Task: estimate the DFT-PBEsol result for BaPd₂Ge₂ in I4/mmm.
Answer: bulk modulus 58 GPa

Experimentally, MnCr2O4 (Fd-3m) has a bulk modulus of 212 GPa (powder, 300 K, synchrotron XRD in helium-loaded diamond-anvil cell).
Q: What does r2SCAN+U give for spinel MnCr₂O₄?
A: The bulk modulus is 187 GPa.

Q: What does r2SCAN+U give for AlMoO₃ in P6̄m2?
A: The bulk modulus is 218 GPa.

Q: What does DFT-r2SCAN give for KMgCrO₄F in Pna2₁?
A: The bulk modulus is 42 GPa.

Task: estimate the r2SCAN+U result for WSiO₅ in Cc.
Answer: bulk modulus 47 GPa

Task: estimate the DFT-r2SCAN result for Nb₈V₂Tc₄O₇ in P4/mmm.
Answer: bulk modulus 259 GPa

Task: estimate the DFT-r2SCAN result for ScHf4NbTc2O in P4/mmm.
Answer: bulk modulus 156 GPa

Q: What does DFT-r2SCAN give for ReIrB in P6₃mc?
A: The bulk modulus is 361 GPa.

Q: What does DFT-r2SCAN give for K₂NiP₂ in Cmcm?
A: The bulk modulus is 27 GPa.

Q: What does DFT-r2SCAN give for LiNbCoGa in F-43m?
A: The bulk modulus is 160 GPa.

Task: estimate the DFT-r2SCAN result for V₁₁ReSi₄ in P4̄2m.
Answer: bulk modulus 218 GPa

Q: What does DFT-r2SCAN give for Sc₂NbN₃ in I4/mmm?
A: The bulk modulus is 250 GPa.

Task: estimate the DFT-r2SCAN result for LiPdBi in P6₃/mmc.
Answer: bulk modulus 73 GPa

Task: estimate the DFT-r2SCAN result for NiRhO₃ in R3̄.
Answer: bulk modulus 216 GPa

Task: estimate the r2SCAN+rVV10 result for PbSnTe2 in R-3m.
Answer: bulk modulus 46 GPa

Task: estimate the r2SCAN+U result for V₂O₃F in Pmma.
Answer: bulk modulus 174 GPa